Computed values

Q: What does DFT (PBEsol) give for ReFe2Ni (P4/mmm) (at 2.5 GPa) (remark: doubtful: it relaxed to a cell whose proportions differ from the given one's by over 8%; without LO-TO splitting)?
A: The ω_max(Γ) is 265 1/cm.

Task: estimate the DFT (PBEsol) result for AgBa2LiSb2 (No. 187) (remark: doubtful).
Answer: average high-frequency dielectric constant 13.58 and n∞ (orientational average) 3.686

Task: estimate the DFT (r2SCAN) result for CuPt2Zn (I-4m2).
Answer: atomic volume 14.0 Å3/atom

Task: estimate the DFT (r2SCAN) result for MgAg2GeS2Se2 (No. 42).
Answer: atomic volume 24.1 Å3/atom

Task: estimate the DFT (PBEsol) result for ZnAg5 (No. 47).
Answer: bulk modulus K 117 GPa

Q: What does MACE-MPA-0 (machine-learned potential) give for Ga4AlSb3As2 (Imm2) (remark: without LO-TO splitting)?
A: The ω_max(Γ) is 293 1/cm.

Q: What does DFT (r2SCAN) give for Nb2TiCN2 (No. 164)?
A: The lattice constant a is 3.097 Å, the c is 7.600 Å, the mass per unit volume is 7.199 g cm⁻³ and the average nearest-neighbour interatomic distance is 2.164 Å.

Task: estimate the DFT (r2SCAN) result for GaNaH (No. 166) (remark: doubtful).
Answer: average nearest-neighbour interatomic distance 1.908 Å

Q: What does DFT (r2SCAN) give for CaO2 (Cmcm) (on the lattice of SrO2) (remark: without LO-TO splitting)?
A: The ω_max(Γ) is 849 1/cm.

Task: estimate the r2SCAN+rVV10 result for NbMoS4 (Amm2) (remark: doubtful: it includes the strain energy of another functional's geometry).
Answer: ΔHf -1.13 eV/atom

Q: What does N12 give for L10 CuAu (No. 123) (-2.4% strain applied along the [001] axis) (remark: without LO-TO splitting)?
A: The ω_max(Γ) is 199 1/cm.

Q: What does DFT (r2SCAN) give for Pb2TlKCl6 (No. 146) (under biaxial strain of +2% in the (10-10) plane)?
A: The strain energy Es is 1.441 meV/atom and the avg. in-plane stress (+ = tension) is 0.356 GPa.

Task: estimate the GAM result for CsCo2P2 (I4/mmm) (+0.8% uniaxial strain along [001]).
Answer: atomic volume 20.5 Å3/atom

Task: estimate the DFT (r2SCAN) result for SrAl2O4 (strontium aluminate) (No. 62).
Answer: atomic volume 10.2 Å3/atom
Measurements on SrAl2O4 (P21) find a volume of 13.71 Å³/atom (diffraction).

Task: estimate the GW (G₀W₀@r2SCAN) result for ordered Ga0.2Sc0.4In0.4N (No. 12).
Answer: calculated Eg (direct) 2.391 eV

Task: estimate the PET-OMat-S (machine-learned potential) result for ordered ZnSe0.5Te0.5 (No. 122).
Answer: bulk modulus K 48 GPa

Task: estimate the PET-MAD-S 1.6 (machine-learned potential) result for PdLaSi (No. 187) (-2.4% strain applied along the [1-100] axis).
Answer: lowest optical phonon frequency at Γ (imaginary shown as negative) 100.4 1/cm

Task: estimate the HSE06+D3 result for GaBrI2 (No. 8).
Answer: calculated Eg (direct) 2.803 eV

Q: What does SOGGA give for InSc2YN4 (No. 123) (under biaxial strain of +2% in the (001) plane) (remark: without LO-TO splitting)?
A: The ω_max(Γ) is 539 1/cm.

Task: estimate the DFT (PBEsol) result for Ag3LuBr6 (R3) (on the lattice of Na3LuBr6).
Answer: lowest optical phonon frequency at Γ (imaginary shown as negative) 22.40 1/cm, average high-frequency dielectric constant 4.263, n∞ (orientational average) 2.065 and birefringence (ne − no) -0.289

Task: estimate the DFT (r2SCAN) result for RbSbO2 (No. 15) (fixed CsSbO2 cell).
Answer: calculated band gap 2.60 eV

Q: What does r2SCAN+D3(BJ) give for Rb2PN5 (No. 69)?
A: The atomic volume is 19.5 Å3/atom.

Q: What does PBEsol+DMFT give for Nb2GaC MAX phase (P63/mmc) (+1.6% biaxial strain in the (10-10) plane)?
A: The largest screened d-shell local moment in the paramagnetic phase is 0.000 Bohr magnetons, the largest instantaneous d-shell magnetic moment is 1.696 Bohr magnetons and the ratio of the quasiparticle effective mass to the band mass is 1.082.

Q: What does WC give for Ir2GaAl (P4/mmm) (on the lattice of Co2GaAl)?
A: The DOS within ~0.2 eV of EF is 0.246 states/eV per atom and the mean Fermi speed is 4.131 10⁵ m/s.